DFT results

orthorhombic SrPrCuSe3(101) surface [Pnma] by r²SCAN (remark: 4f levels left out) -> E_vac − E_VBM 4.90 eV
trigonal RbK2SmV2O8(0001) surface [P-3m1] by r²SCAN (remark: 4f levels left out) -> E_vac − E_VBM 6.20 eV
Be26FeSe27 [F-43m], (110) surface by r²SCAN -> E_vac − E_VBM 5.34 eV
NiAs-type AlP(11-24) surface [P6_3/mmc] by r²SCAN -> E_vac − E_VBM 5.02 eV
monoclinic LaY3S6(30-1) surface [P2_1/m] by r²SCAN -> E_vac − E_VBM 6.23 eV
rhombohedral CN(0001) surface [R-3m] by r²SCAN -> E_vac − E_VBM 6.46 eV
rhombohedral CdZrF6(01-12) surface [R-3] by r2SCAN+rVV10 -> E_vac − E_VBM 10.10 eV
Sc3MoN4 [C2/m], (31-1) surface by r²SCAN -> E_vac − E_VBM 2.77 eV
orthorhombic Ba4MgSi2N6(011) surface [Fddd] by r2SCAN+rVV10 -> E_vac − E_VBM 1.94 eV
CrVO4-type VPO4(112) surface [Cmcm] by r2SCAN+U+rVV10 -> E_vac − E_VBM 6.34 eV
Y2HfO5 [Cmcm], (110) surface by r²SCAN -> E_vac − E_VBM 5.84 eV
yellow-phase CsSnI3 [Pnma], (101) surface by r2SCAN+rVV10 -> E_vac − E_VBM 5.37 eV [observed: CsSnI3 (Pnma): ionisation energy 5.63 eV (powder, He I UPS after Ar sputtering)]
tetragonal RbVN2(101) surface [I-42d] by r2SCAN+rVV10 -> E_vac − E_VBM 2.94 eV
hexagonal BTe(0001) surface [P6_3/mmc] by r2SCAN+rVV10 -> E_vac − E_VBM 4.83 eV
rhombohedral KErTe2(10-14) surface [R-3m] by r2SCAN+rVV10 (remark: 4f levels left out) -> E_vac − E_VBM 4.77 eV
calcium ferrite-type CaAl2O4 [Pnma], (100) surface by r²SCAN -> E_vac − E_VBM 3.37 eV
trigonal Ba3Zn3(TeO6)(PO4)2(10-10) surface [P321] by r2SCAN+rVV10 -> E_vac − E_VBM 5.65 eV
monoclinic Y2Si3O3N4(201) surface [P2_1] by r²SCAN -> E_vac − E_VBM 5.65 eV
triclinic TlSnS3(01-1) surface [P-1] by r²SCAN -> E_vac − E_VBM 5.78 eV
Ba3Mo2O8 [C2/c], (20-1) surface by r²SCAN -> E_vac − E_VBM 2.85 eV
trigonal SrLa4Si3O13(0001) surface [P-3] by r²SCAN -> E_vac − E_VBM 5.31 eV
monoclinic CaSiO3(110) surface [C2/c] by r²SCAN -> E_vac − E_VBM 6.39 eV
monoclinic Pb3TiO5(101) surface [P2_1] by r²SCAN -> E_vac − E_VBM 5.53 eV
orthorhombic NaNbO3(011) surface [Pnma] by r²SCAN -> E_vac − E_VBM 6.11 eV